Computed values

Compound; Space group; Case; Theory; Remark; Mean atomic volume [Å^3/atom]; experiment
Ag2ZnAsSeS3; Cm; Cm order with 67% unlike pairs; PET-OMAD-S (machine-learned potential); -; 22.2; -
Ca2YS3; P-3m1, No. 164; -; PBEsol; -; 21.5; -
LaPt4AuGa2; R-3m, No. 166; -; vdW-DF2; -; 21.2; -
Ni7Sn; P-6m2; -; SevenNet-0 (machine-learned potential); -; 11.8; -
TiRh4In3; I4/mmm; -; MACE-MPA-0 (machine-learned potential); doubtful: it relaxed to a cell whose proportions differ from the given one's by over 8%; 16.5; -
Cr5Mo2; I4/mmm, No. 139; -; PBEsol; -; 12.4; -
C16H11BrO; P21/c, No. 14; P = 2 GPa; r²SCAN+D3(BJ)-ATM; -; 9.2; C16H11BrO (P21/c) at ambient pressure: volume 10.64 Å³/atom (153 K, diffraction)
NbTa3C2; C2/m, No. 12; -; PBEsol; -; 13.7; -